First-principles data

| Crystal | Symmetry | Case | Method | Computed band gap [eV] | observed |
|---|---|---|---|---|---|
| cubic CaMgRb2F6 | Fm-3m | - | PBE | 6.77 | - |
| Li2FCl | P3m1 | (11-20) surface, 7.1 Å film | r2SCAN0+D4 | 8.07 | - |
| stishovite (SiO2) | P42/mnm | (001) surface, 4.0 Å film | HSE06 | 3.89 | bulk SiO2 (P42/mnm): optical gap 8.75 eV (single crystal, 290 K, optical absorption threshold) |
| orthorhombic Sb2S3 | Pnma | 2D form, 1L nanosheet | HSE06 | 1.76 | bulk Sb2S3 (Pnma): band gap 1.7 eV (0 K) |